r2SCAN predicts that Y2Ag (I4/mcm, no. 140) has a V/N of 27.7 A^3/atom. LDA predicts that CuAlCOCl4 (P-1, no. 2) has a V/N of 21.1 A^3/atom. Measurements on CuAlCOCl4 (P-1) find a volume of 24.41 Å³/atom (298 K, diffraction).